First-principles data

Q: What does PBEsol give for AlVCl6 in R-3?
A: The density of states within about 0.4 eV of the Fermi level is 0.447 states/eV per atom, the spin polarisation near the Fermi level is 100 %, the shear modulus (Hill average) is 32.56 GPa, the Young's modulus (Hill average) is 76.73 GPa, the highest zone-centre vibration of the computed cell is 333.2 cm⁻¹ and the largest spin moment on one atom is 1.787 μB.

Task: estimate the PBEsol result for PtGdCdGe2 in I-4m2, tetragonal.
Answer: lowest optical phonon at the zone centre (negative if imaginary) 59.37 cm⁻¹

Q: What does PBEsol give for alpha-PtTi?
A: The formation energy is -0.95 eV per atom.

Q: What does SevenNet-l3i5 (machine-learned potential) give for GaRu8 in I4/mmm, tetragonal (at the lattice parameters of Cu8Ga) (remark: without LO-TO splitting)?
A: The highest zone-center phonon frequency is 309 cm⁻¹.

Q: What does r2SCAN give for Mg2SnGeAs4 in I-4 (remark: doubtful)?
A: The mean electronic relative permittivity is 9.895 and the long-wavelength refractive index (mean over directions) is 3.146.

Task: estimate the HSE06 result for aluminum nitride in R3m, rhombohedral (remark: doubtful: it includes the strain energy of another functional's geometry).
Answer: energy relative to the wurtzite structure 16.17 meV/atom

Task: estimate the PBEsol result for SnCuHf in P-6m2, hexagonal.
Answer: density of states within about 0.2 eV of the Fermi level 0.385 states/eV per atom, shear modulus (Hill average) 65.12 GPa, Young's modulus (Hill average) 166.5 GPa, elastic constant C11 217.9 GPa, elastic constant C12 101.4 GPa and elastic constant C13 79.86 GPa

Q: What does r2SCAN+D3(BJ) give for Al2MgSr in R3m, rhombohedral?
A: The density of states within about 0.2 eV of the Fermi level is 0.601 states/eV per atom and the mean Fermi velocity is 4.854 10⁵ m/s.

Task: estimate the TPSSh result for CaGeP2O8 in C2/m, monoclinic (at the lattice parameters of CaSnP2O8).
Answer: calculated band gap 4.90 eV

Q: What does vdW-DF3-opt2 give for ZrCu2S3 in C2/m, monoclinic?
A: The calculated smallest direct gap is 0.651 eV.

Q: What does r2SCAN give for cesium triiodide in R-3m, rhombohedral?
A: The mean electronic relative permittivity is 4.054 and the long-wavelength refractive index (mean over directions) is 2.014.

Task: estimate the PBEsol result for Mg4Rb2KCsP4 in I4mm, tetragonal.
Answer: lowest optical phonon at the zone centre (negative if imaginary) 64.21 cm⁻¹, mean electronic relative permittivity 6.392, long-wavelength refractive index (mean over directions) 2.528 and birefringence (extraordinary less ordinary index) -0.244

Task: estimate the LAK result for Li4OBr2 in I4/mmm, tetragonal (+2.25% [110] uniaxial strain).
Answer: calculated smallest direct gap 5.684 eV

Task: estimate the r2SCAN result for Ba4PBiO in I4mm.
Answer: calculated smallest direct gap 0.897 eV

Task: estimate the LDA result for InLaTe2 in Amm2, orthorhombic (remark: without LO-TO splitting).
Answer: highest zone-center phonon frequency 164 cm⁻¹

Q: What does r2SCAN give for BiSnCu2Au2 in I4mm, tetragonal?
A: The lattice constant a is 4.249 Å, the lattice constant c is 12.75 Å, the density is 12.24 g/cm³ and the mean distance to the nearest neighbour is 2.696 Å.

Task: estimate the PBEsol result for LiNa2O3 in Cm, monoclinic (remark: without LO-TO splitting).
Answer: highest zone-center phonon frequency 882 cm⁻¹

Q: What does r2SCAN give for CdZn3S2Te2 in R3m?
A: The volume is 25.3 Å³ per atom.

Q: What does PET-OMat-S (machine-learned potential) give for AgIrCo in I4mm, tetragonal?
A: The formation energy is 0.26 eV per atom.

Q: What does PBEsol give for WTa4 in I4/m, tetragonal?
A: The lowest optical phonon at the zone centre (negative if imaginary) is 123.4 cm⁻¹.

Task: estimate the MACE-MPA-0 (machine-learned potential) result for CuSr2Si in Amm2, orthorhombic.
Answer: shear modulus (Hill average) 18.19 GPa, Young's modulus (Hill average) 45.82 GPa, Poisson's ratio (Hill average) 0.259, longitudinal speed of sound in a polycrystal 3.817 km/s, transverse speed of sound in a polycrystal 2.176 km/s and elastic Debye temperature 234.8 K

Task: estimate the rigid-ion Morse (force field) result for Sc2MgGeO6 in P-3m1, trigonal (+1.6% biaxial strain parallel to (0001)).
Answer: volume 12.2 Å³ per atom

Task: estimate the HSE06 result for AlInP2 in P3m1, trigonal (P = 4 GPa).
Answer: calculated band gap 2.16 eV
Experimentally, In0.5Al0.5P (zincblende random alloy, F-43m) has a smallest direct gap of 2.6 eV (film, low-temperature optical absorption).

Q: What does SevenNet-l3i5 (machine-learned potential) give for Ge2Sn4Se5Te in P3m1, trigonal ((11-20) plane strained biaxially by -1.5%, remaining dimensions unchanged)?
A: The lowest optical phonon at the zone centre (negative if imaginary) is 26.35 cm⁻¹.